Experimentally, unstrained SiC (3-layer polytype, F-43m) has a highest zone-centre phonon of 795 cm⁻¹ (Raman). Within DFT (PBE), 4H-SiC (+1.6% biaxial strain in the (0001) plane) (remark: without LO-TO splitting) is found to have a highest phonon wavenumber at q = 0 (without LO–TO splitting) of 880 cm⁻¹. Within DFT (PBEsol), AlBi3O6 in R3 (remark: doubtful: it includes the strain energy of another functional's geometry) is found to have an enthalpy of formation of -1.57 eV atom⁻¹.